Cr$_{3.75}$Ta$_{1.25}$Si$_{3}$ (I4/mcm), substitutionally disordered alloy by DFT-r2SCAN → heat of formation -0.25 eV per atom
RhAlCl$_{6}$ (C2) by r2SCAN+rVV10 → heat of formation -1.41 eV per atom
Sn$_{2}$TlNaF$_{6}$ (R3) by r2SCAN+rVV10 → heat of formation -2.43 eV per atom
ErNiB4 (Pbam) by DFT-r2SCAN → heat of formation -0.61 eV per atom
NiAsS (nickel arsenic sulfide) (P2$_{1}$3) by DFT-r2SCAN → heat of formation -0.38 eV per atom
Ga$_{0.969}$B$_{0.031}$P (F$\bar{4}$3m), substitutionally disordered alloy by DFT-r2SCAN → heat of formation -0.51 eV per atom
TiSn7O16 (Immm) by DFT-r2SCAN → heat of formation -2.04 eV per atom
Ce$_{2}$SeCl$_{2}$F$_{2}$ (R$\bar{3}$m) by r2SCAN+rVV10 → heat of formation -3.27 eV per atom
YNb0.65Ta0.35O4 (C2/c), random alloy by DFT-r2SCAN → heat of formation -3.50 eV per atom
ZnIn2Se2Te2 (I-4), random alloy by r2SCAN+rVV10 → heat of formation -0.59 eV per atom
Ir$_{1.476}$Rh$_{0.524}$P (Fm$\bar{3}$m), substitutionally disordered alloy by DFT-r2SCAN → heat of formation -0.57 eV per atom
B2 GaRu (Pm$\bar{3}$m) by DFT-r2SCAN → heat of formation -0.33 eV per atom; vs experiment: formation enthalpy = -70.8 kJ/mol (give or take 0.024, by direct synthesis calorimetry)
orthorhombic perovskite GaYO$_{3}$ by DFT-r2SCAN → heat of formation -3.00 eV per atom
V$_{0.75}$Mn$_{0.25}$O$_{2}$ (Pnma), substitutionally disordered alloy by r2SCAN+U → heat of formation -2.26 eV per atom
Mo$_{1.25}$V$_{3.75}$Si$_{3}$ (I4/mcm), substitutionally disordered alloy by DFT-r2SCAN → heat of formation -0.58 eV per atom
1T-tin diselenide (P$\bar{3}$m1) by r2SCAN+rVV10 → heat of formation -0.44 eV per atom; vs experiment: formation enthalpy = -124.7 kJ/mol (298 K)
SnMg$_{2}$Br$_{6}$ (P$\bar{3}$1m) by r2SCAN+rVV10 → heat of formation -1.38 eV per atom
Hg$_{0.371}$Mg$_{0.629}$Te (F$\bar{4}$3m), substitutionally disordered alloy by r2SCAN+rVV10 → heat of formation -0.70 eV per atom
CrPt$_{2}$S$_{6}$ (C2/m) by r2SCAN+rVV10 → heat of formation -0.51 eV per atom
grossite (calcium dialuminate) by DFT-r2SCAN → heat of formation -3.27 eV per atom; vs experiment: formation enthalpy = -4004 kJ/mol (298 K)
Ag$_{0.2}$Cu$_{1.8}$ZnSnS$_{4}$ (I$\bar{4}$2m), substitutionally disordered alloy by DFT-r2SCAN → heat of formation -0.56 eV per atom
Zn0.875Mg0.125TiO3 (R-3), random alloy by DFT-r2SCAN → heat of formation -2.73 eV per atom
Pb$_{0.633}$Cu$_{0.367}$S (Fm$\bar{3}$m), substitutionally disordered alloy by r2SCAN+rVV10 (remark: The cell didn't keep the structure that is given, since its atoms moved up to 2.2 Å from their sites and it was strained by 5%, so its values are those of a distorted form) → heat of formation -0.40 eV per atom
Ga$_{2}$Ca$_{3}$N$_{4}$ (C2/c) by DFT-r2SCAN → heat of formation -0.93 eV per atom